{"compound": "Ba5Ga6O14", "space_group": "#36", "method": "DFT-r2SCAN", "mean Bader basin volume V_Bader of Ba [Å^3]": 24.1, "mean Bader basin volume V_Bader of Ga [Å^3]": 9.3, "mean Bader basin volume V_Bader of O [Å^3]": 16.3}
{"compound": "ZrAsO4", "space_group": "#8", "method": "DFT-r2SCAN", "bandgap (r2SCAN, SOC not included) [eV]": 4.39}
{"compound": "NiCoSb2S2", "space_group": "P21", "method": "DFT-HSE06", "calculated band gap [eV]": 0.00}
{"compound": "Ba2PtSi", "space_group": "#160", "method": "r²SCAN+rVV10", "n(Ba 5p) per atom summed over filled states": 6.0, "centre of gravity of the occupied Ba 5p states with respect to the Fermi energy [eV]": -13.98, "n(Pt 5d) per atom summed over filled states": 9.2, "centre of gravity of the occupied Pt 5d states with respect to the Fermi energy [eV]": -3.44, "n(Si 3p) per atom summed over filled states": 3.6, "centre of gravity of the occupied Si 3p states with respect to the Fermi energy [eV]": -2.46}
{"compound": "Mg(IO3)2·4H2O", "space_group": "#14", "method": "r²SCAN+rVV10", "density-of-states mass of conduction electrons [m_0]": 3.4, "conduction band effective density of states Nc at 300 K [cm^-3]": 1.6e+20, "CB1–CB2 separation [eV]": 0.12, "effective mass (holes) [m_0]": 8.6, "m*_DOS,h [m_0]": 9.4, "NV (300 K) [cm^-3]": 7.3e+20}
{"compound": "PtGa", "space_group": "#194", "method": "DFT-r2SCAN", "formation energy from the elements [eV atom⁻¹]": -0.71, "observed": "PtGa (P213): formation enthalpy -114.6 kJ/mol (298 K, direct synthesis calorimetry)"}
{"compound": "Ba2CrPuO6", "space_group": "#225", "method": "r²SCAN+U", "formation energy relative to the convex hull [meV atom⁻¹]": 0.0, "D_calc [g/cm³]": 7.78}
{"compound": "Ba3Ag3Al", "space_group": "#12", "method": "DFT-r2SCAN", "mean Bader basin volume V_Bader of Ba [Å^3]": 33.2, "mean Bader basin volume V_Bader of Ag [Å^3]": 37.5, "mean Bader basin volume V_Bader of Al [Å^3]": 21.3}